First-principles data

rhombohedral InSe, uniaxial strain ∥ [1-100]: -1.5% by rev-vdW-DF2 → volume 29.7 Å³/atom
ScHf3N2S2 (P3m1, No. 156) by r2SCAN+SOC → density of states within about 0.2 eV of the Fermi level 0.346 states/eV per atom
intermetallic LaYGaZn (F-43m, No. 216) by PBEsol → volume 23.8 Å³/atom
gamma-TaNO, ε_biax = -0.8% in the (001) plane by r²SCAN → lowest optical phonon at the zone centre (negative if imaginary) 78.20 cm⁻¹, mean electronic relative permittivity 6.689, long-wavelength refractive index (mean over directions) 2.586
Rh2Zn4GeSi (P-6m2) by MACE-MPA-0 (machine-learned potential) → energy of formation -0.33 eV/atom
intermetallic Hf2ZrGa3Al6 (Fmmm, No. 69), under 2 GPa by PBEsol → lowest optical phonon at the zone centre (negative if imaginary) 77.27 cm⁻¹
GeSi5 (I-4m2, No. 119), uniaxial strain ∥ [001]: -0.8% by B1WC → computed band gap 1.11 eV
iridium tungsten oxide Ir3WO8 (Immm, No. 71) by BLYP → density of states within about 0.4 eV of the Fermi level 0.446 states/eV per atom, largest spin moment on one atom 0.000 μB
calcium platinum nitride CaPtN (P42/mmc, No. 131), ε_biax = +3% in the (110) plane by r2SCAN+SOC → volume 17.3 Å³/atom
intermetallic MgPt6Pd (Fm-3m, No. 225) by rSCAN → energy of formation -0.36 eV/atom
intermetallic ZrCu2Ga (Fm-3m, No. 225) by PET-OMat-S (machine-learned potential) → shear modulus (Hill average) 32.77 GPa, Young's modulus (Hill average) 90.32 GPa, elastic constant C11 151.6 GPa, elastic constant C12 109.5 GPa, elastic constant C44 44.11 GPa, Poisson's ratio (Hill average) 0.378
Pb2ScNbO6 (P4/mmm) by MACE-MPA-0 (machine-learned potential) → volume 13.9 Å³/atom
intermetallic Y2TiAl9 (P-3m1, No. 164) by PBEsol → bulk modulus 89 GPa
ordered Mg0.5Zn0.5Y (Fm-3m, No. 225) by optB86b-vdW → density of states within about 0.2 eV of the Fermi level 1.127 states/eV per atom, mean Fermi velocity 2.537 10⁵ m/s
cesium mercury telluride Cs2HgTe2 (I4/mmm, No. 139) by r²SCAN → mean electron mass 0.42 m_e
potassium silver copper phosphide KAg2Cu3P2 (R-3m, No. 166) by r²SCAN → lowest optical phonon at the zone centre (negative if imaginary) 69.34 cm⁻¹
KLi2Sb (Pmmn) by r²SCAN → hole mass (harmonic mean over directions) 0.398 m_e
Zr3Ti2Zn (P4/mmm) by HISS (remark: without LO-TO splitting) → top optical phonon 243 cm-1
ordered Sc0.5Ga0.25Al0.25N (P4/mmm, No. 123), under 1.5 GPa by HSE06 → computed smallest direct gap 1.932 eV
iridium ruthenium germanide IrRuGe4 (P4/mmm, No. 123) by LDA (VWN) → density of states within about 0.2 eV of the Fermi level 0.704 states/eV per atom
Bi6O8S (R-3, No. 148) by SevenNet-0 (machine-learned potential) → volume 18.9 Å³/atom
Rb2InAlS4 (P2/m) by HSE06 → computed smallest direct gap 3.047 eV
ordered LaAs0.5Sb0.5 (P4/mmm, No. 123) by PBEsol → energy of formation -1.35 eV/atom
ordered Hf0.5Ti1.5NbN3 (P312, No. 149) by PBEsol → computed band gap 0.00 eV
AsNbO4 (I41/a, No. 88) by SevenNet-0 (machine-learned potential) → lowest optical phonon at the zone centre (negative if imaginary) -217.2 cm⁻¹
Ba2SrSO6 (Fm-3m, No. 225) by r2SCAN+D3(BJ)-ATM → computed smallest direct gap 4.349 eV
intermetallic YPt2Zn (I4/mmm, No. 139) by PBEsol → resistivity times mean free path, ρλ (mean over directions) 13.60 10⁻¹⁶ Ω m², resistivity times mean free path, ρλ (in the basal plane) 26.64 10⁻¹⁶ Ω m², resistivity times mean free path, ρλ (along c) 6.875 10⁻¹⁶ Ω m², Poisson's ratio (Hill average) 0.376
RbHS (P21/m, No. 11), ε_biax = +0.75% in the (010) plane by r²SCAN → lattice constant a 4.621 Å, lattice constant b 5.109 Å, lattice constant c 6.950 Å, density 2.448 g/cm³, mean distance to the nearest neighbour 1.922 Å, shortest distance from S to its first shell of neighbours 1.345 Å
zirconium tantalum aluminum carbide ZrTa2AlC2 (P63mc, No. 186) by PBEsol (remark: without LO-TO splitting) → top optical phonon 663 cm-1
MgZn2O3 (I-4m2) by RS-DDH → computed smallest direct gap 3.792 eV; vs measured: MgZn2O3 (alloy, P63mc): band gap 3.99 eV (film, optical transmission)
intermetallic W2AgRh (Pmm2, No. 25) by PBEsol → density of states within about 0.2 eV of the Fermi level 0.683 states/eV per atom, mean Fermi velocity 4.062 10⁵ m/s, shear modulus (Hill average) 109.2 GPa, Young's modulus (Hill average) 288.7 GPa, Drude plasma energy (mean over directions) 4.888 eV, resistivity times mean free path, ρλ (mean over directions) 9.799 10⁻¹⁶ Ω m²
zinc-blende Si0.5Ge0.5, uniaxial strain ∥ [001]: +1.2% by LDA (remark: without LO-TO splitting) → top optical phonon 410 cm-1; vs measured: Si0.5Ge0.5 (diamond-type random alloy, Fd-3m): highest zone-centre phonon 490 cm⁻¹ (film, 300 K, Raman scattering)